Simulation summary

1. CoPt3Ge2Si2 (space group Pm), fixed CoNi3Ge2Si2 cell: DFT (PBE) average DOS within approximately ±0.2 eV of the Fermi level 0.235 states/eV per atom
2. SnPt2S2Te3Se, two-dimensional structure, uniaxial strain of -1.2% parallel to the shortest primitive vector: r2SCAN meta-GGA in-plane strain perpendicular to the loading direction 0.289 %
3. hafnium cobalt nickel silicide (HfCoNiSi2) (space group I-4m2), ε_biax = -2.4% in the (001) plane: revTPSS mean atomic volume 12.7 Å³ per atom
4. Co (space group I4/mmm): EAM (force field) mean atomic volume 11.2 Å³ per atom; vs experimental value: Co (Fm-3m): volume = 11.13 Å³/atom (291 K, diffraction)